How well do first-principles methods describe La2IrIn8 (P4/mmm)?

Lattice constant a
- calculated, DFT (r2SCAN): 4.732 Å
- expt.: 4.706 Å (293 K, diffraction)
- expt.: 4.703 Å (powder X-ray diffraction of In-flux-grown crystals)

Lattice constant c
- calculated, DFT (r2SCAN): 12.43 Å
- expt.: 12.36 Å (powder X-ray diffraction of In-flux-grown crystals)

Volume
- calculated, DFT-PBEsol: 24.39 Å³/atom
- calculated, CHGNet 0.3.0 (machine-learned potential): 25.84 Å³/atom
- calculated, PET-MAD-S 1.6 (machine-learned potential): 24.93 Å³/atom
- calculated, optB88-vdW: 25.99 Å³/atom
- calculated, DFT (r2SCAN): 25.3 Å³/atom
- calculated, SevenNet-l3i5 (machine-learned potential): 25.63 Å³/atom
- calculated, vdW-DF-cx: 24.56 Å³/atom
- calculated, PET-OMat-S (machine-learned potential): 25.78 Å³/atom
- calculated, SCAN: 24.87 Å³/atom
- expt.: 24.79 Å³/atom (293 K, diffraction)